Simulation summary

r2SCAN+rVV10 with HSE06 band edges gives a vacancy on the germanium sublattice (V_Ge) in Cu2GeSTe3Zn (Cm) a charge-state transition level (2+/+) referenced to the VBM of 0.11 eV and a charge-state transition level (2+/+) under the CBM of 0.38 eV.
r2SCAN with HSE06 band edges gives a hydrogen self-interstitial (H_i) in BaGaHSn (P3m1) (remark: further charges may be stable) a charge-state transition level (+/-) referenced to the VBM of 0.74 eV and a charge-state transition level (+/-) under the CBM of 0.08 eV.
r2SCAN with HSE06 band edges predicts that B on S's site in CaB4S7 (Pmn21) (site 4b at 0.24 0.84 0.51, in the growth that favours it most) (remark: further charges may be stable) has a charge-state +1 formation energy (EF at the VB maximum) of 1.76 eV, a charge-state 0 formation energy (EF at the VB maximum) of 3.10 eV, a charge-state -1 formation energy (EF at the VB maximum) of 4.05 eV, a charge-state -2 formation energy (EF at the VB maximum) of 7.06 eV and a charge-state -3 formation energy (EF at the VB maximum) of 10.79 eV.
r2SCAN with HSE06 band edges gives Ge on Al's site in TlAlGeS3 (P21/m) (in the growth that favours it most) (remark: further charges may be stable) a charge-state +1 formation energy (EF at the VB maximum) of 0.45 eV, a charge-state 0 formation energy (EF at the VB maximum) of 0.66 eV and a charge-state -1 formation energy (EF at the VB maximum) of 0.85 eV.
r2SCAN predicts that the carbon–nitrogen complex (C_Al–N_O) in sapphire (aluminum oxide) has a metastable charge-state transition level (3+/2+) referenced to the VBM of 0.45 eV, a metastable charge-state transition level (2+/+) referenced to the VBM of 0.49 eV, a metastable charge-state transition level (+/0) referenced to the VBM of 0.57 eV, a metastable acceptor ionization energy (0/-) of 4.89 eV and a metastable charge-state transition level (-/2-) referenced to the VBM of 4.10 eV.
r2SCAN+U predicts that the (100) surface of Ba3Zr2MoO9 (C2/m) (ending in half a plane of O over BaZrO, from the bulk band edges) has an electron affinity of 3.85 eV.
r2SCAN predicts that the (21-34) surface of Ba3WO6 (tribarium tungstate) (R-3) (top layer Ba, then Ba2O6) has a displacement of surface barium atoms away from the middle of the slab of -0.09 Å.
HSE06 predicts that interstitial H in Cu2O (Pn-3m) has a charge-state transition level (+/0) referenced to the VBM of 0.40 eV, a donor ionization energy (+/0) of 1.63 eV, an acceptor ionization energy (0/-) of 1.62 eV and a charge-state transition level (0/-) under the CBM of 0.41 eV.
r2SCAN+rVV10 with HSE06 band edges gives Cu vacancy in La3Cu3Bi4 (I-43d) (in the growth that favours it most) a charge-state 0 formation energy (EF at the VB maximum) of 0.31 eV and a charge-state -1 formation energy (EF at the VB maximum) of 0.33 eV.
HSE06 gives a nitrogen atom occupying a selenium lattice site (N_Se) in ordered CdTe0.75Se0.25 (Pmm2) an acceptor ionization energy (0/-) of 0.04 eV and a charge-state transition level (0/-) under the CBM of 1.35 eV.
r2SCAN with HSE06 band edges predicts that a vacancy on the arsenic sublattice (V_As) in ZnAs (zinc monoarsenide) (Pbca) has a PL FWHM (300 K, electron capture, initial charge -2) of 0.22 eV.
r2SCAN with HSE06 band edges gives hydrogen at an interstitial site (H_i) in BeP2 (beryllium diphosphide) (C2/c) (in the growth environment that most promotes this defect) a formation energy with the Fermi level at midgap of 2.01 eV.
r2SCAN+rVV10 gives the (102) surface of AgAl2CuTe4 (I-4) (top layer AgCuAl2Te3, then Te, from the bulk band edges) an electron affinity of 3.58 eV.
r2SCAN+rVV10 predicts that the (100) surface of Sc5Te4 (I4/m) (top layer Te, then Sc) has a work function Φ of 3.18 eV.
r2SCAN gives the (011) surface of Sr2P2O7 (Pnma) (ending in Sr over O) an isotropic part of the surface stress tensor (positive for tension) of -0.3 N/m.
r2SCAN+U gives SrCrF4 (I4/mcm) a volume of 14.7 Å3/atom. Measurements on SrCrF4 (I4/mcm) find a volume of 14.64 Å³/atom (diffraction).
r2SCAN+rVV10 gives a neutral Se vacancy in Ge2Sb2Se5 (P-3m1) (site 2d at 1/3 2/3 0.8, Se-rich) a formation energy without structural relaxation of 2.42 eV and a change in total magnetic moment of 0.0 Bohr magnetons.
r2SCAN predicts that the magnesium–vacancy complex (Mg_Al–V_Al) in wurtzite aluminum nitride (remark: Mg_Al–v_Al(-4) may not be converged; Mg_Al–v_Al can rearrange into a lower defect; v_Al can rearrange into a lower defect) has a binding energy of the complex for (Mg_Al-V_Al)^{4-} from Mg_Al^{-} + V_Al^{3-} (positive means attraction) of -1.35 eV.
r2SCAN+rVV10 with HSE06 band edges predicts that a sulfur self-interstitial (S_i) in Hg2MgS3 (Cmc2_1) (remark: further charges may be stable) has a charge-state transition level (4+/3+) referenced to the VBM of 0.05 eV, a charge-state transition level (4+/3+) under the CBM of 1.70 eV, a charge-state transition level (3+/2+) referenced to the VBM of 0.10 eV, a charge-state transition level (3+/2+) under the CBM of 1.66 eV, a charge-state transition level (2+/0) referenced to the VBM of 0.67 eV and a charge-state transition level (2+/0) under the CBM of 1.08 eV.
r2SCAN with HSE06 band edges gives Cr on Zn's site in CdZn3Se4 (P-43m) a charge-state transition level (+/0) referenced to the VBM of 0.72 eV, a donor ionization energy (+/0) of 1.37 eV, an acceptor ionization energy (0/-) of 2.04 eV and a charge-state transition level (0/-) under the CBM of 0.06 eV.
DD-RSH-CAM predicts that Al on Mg's site in Mg2ZnO3 (Cmc21) has a charge-state transition level (+/0) referenced to the VBM of 6.18 eV and a donor ionization energy (+/0) of 0.11 eV.
r2SCAN predicts that the (120) surface of Zn2InPN4 (Pmn21) (ending in Zn over N, In (out of InN), N (out of InN) and ZnPN2, from the bulk band edges) has an electron affinity of 3.25 eV.
r2SCAN predicts that the (10-10) surface of N2OTi6 (P-31m) (top layer Ti2N, then Ti2N and, on the other side, top layer Ti2O, then Ti2N) has a mean E_surf of 2.44 J/m² and an average isotropic surface stress (positive = tensile) of 1.3 N/m.
r2SCAN predicts that OOsPPr (P4/nmm) has a ΔEf of -1.99 eV atom⁻¹.